1. Hf2ZrTiO8 (space group Pmm2): DFT (PBEsol) (remark: doubtful: it includes the strain energy of another functional's geometry) E_form -3.35 eV/atom
2. B2 RhAl: DFT (PBE) E_form -1.08 eV/atom [measured: formation enthalpy = -1.102 eV/atom (powder, direct synthesis calorimetry)]
3. MnFePd3Ni3 (space group P4mm): MACE-MPA-0 (machine-learned potential) E_form -0.10 eV/atom
4. LaYTaNbO8 (space group P2): DFT (PBEsol) E_form -3.31 eV/atom
5. Ga6BSb7 (space group R3m): PET-MAD-S 1.6 (machine-learned potential) E_form -0.09 eV/atom
6. NbTi3O8 (space group Pmm2): LAK (remark: doubtful: it includes the strain energy of another functional's geometry) E_form -3.19 eV/atom
7. NiFe (space group Pm-3m): MACE-MPA-0 (machine-learned potential) E_form 0.06 eV/atom
8. LaCuCr3O8 (space group P3m1): PBE+U E_form -2.24 eV/atom